First-principles data

compound	symmetry	system	theory	remark	formation energy [eV per atom]	observed
Pb3Sn	P-4m2, no. 115	-	r2SCAN meta-GGA	-	0.15	-
CuGaS2	P63/mmc	-	DFT-LDA	-	-0.47	-
D03 Ni3Sn	-	-	DFT (PBE)	-	-0.12	Ni3Sn (LT, P63/mmc): formation enthalpy -93.8 kJ/mol, or -0.243 eV/atom (298 K)
Cd2AsPTe6	P31m	-	PBE+D3(BJ)	-	-0.01	-
Sr2FeNbO6	P4/mmm, no. 123	-	DFT (PBE)	-	-2.51	-
Pb2SrZr3O9	P4/mmm, no. 123	-	LAK	doubtful: it includes the strain energy of another functional's geometry	-3.06	-
GeTaCSn	Pmm2	-	LAK	doubtful: it includes the strain energy of another functional's geometry	0.59	-
HfPt2NiSi4	Pm, no. 6	-	PET-OMat-S (machine-learned potential)	-	-0.51	-
anti-Ruddlesden-Popper Ca4Sb2O	-	-	DFT (PBE)	-	-1.71	-
PtNi2GeSi2	Pm, no. 6	-	SCAN	doubtful: it includes the strain energy of another functional's geometry	-0.44	-
InSc3O6	Cm, no. 8	-	DFT (PBE)	-	-3.12	-
InAl6Sb7	R3m, no. 160	-	DFT (PBE)	-	-0.15	-
LiAg2P	Fm-3m, no. 225	-	DFT (PBEsol)	-	-0.15	-
ZrMoCSi	R3m	-	DFT-LDA	doubtful: it includes the strain energy of another functional's geometry	-0.44	-
NiPdGeSi	Pm, no. 6	-	DFT (PBE)	-	-0.40	-
NiSi2	I4/mmm, no. 139	-	DFT (PBE)	-	0.02	NiSi2 (Fm-3m): formation enthalpy -85.8 kJ/mol
GaAlPSb	R3m, no. 160	-	DFT (PBEsol)	doubtful: it includes the strain energy of another functional's geometry	-0.25	-
AlN	P63/mmc, no. 194	initially NiAs-type	SCAN	-	-1.38	AlN (hexagonal, P63mc): formation enthalpy -318 kJ/mol (298.15 K)
Sr2ZrPbO6	Amm2	-	DFT (PBEsol)	-	-2.50	-
SnHf3Se8	P-4, no. 81	-	WC	doubtful: it includes the strain energy of another functional's geometry	-0.75	-
PbSi2C2Sn	P3m1, no. 156	-	PW91+SOC	doubtful: it includes the strain energy of another functional's geometry	0.09	-
ordered In0.25Ga0.75Te	P3m1, no. 156	-	PBE+D4	doubtful: it includes the strain energy of another functional's geometry	-0.27	-
Li7Cu2N3	R-3m, no. 166	-	DFT-LDA	-	-0.47	-
In2AlN2As	P3m1, no. 156	-	DFT (PBEsol)	-	-0.27	-
beta-LiAsSe2	-	-	PBE+D2	-	-0.64	-
BiTeI	P63mc	-	PBE+D3(BJ)	-	-0.50	BiTeI (P3m1): formation enthalpy -82.58 kJ/mol (298 K, EMF data of Aliev and Babanly 2008)
Ti4AlC2Sn	P-6m2, no. 187	-	DFT (PBE)	doubtful: it includes the strain energy of another functional's geometry	-0.74	-
Ge6SSe3Te2	Cm, no. 8	-	MACE-MPA-0 (machine-learned potential)	-	-0.17	-
InGaAs2	Cm	-	MS2	doubtful: it includes the strain energy of another functional's geometry	-0.27	-
YScGaN3	Cm, no. 8	-	DFT (PBE)	doubtful: it includes the strain energy of another functional's geometry	-1.13	-
Mn3PdNi4	Cmmm	-	DFT-LDA	doubtful: it includes the strain energy of another functional's geometry	0.15	-
SrMg5EuSi3	P4mm, no. 99	-	PBE+U	-	-0.28	-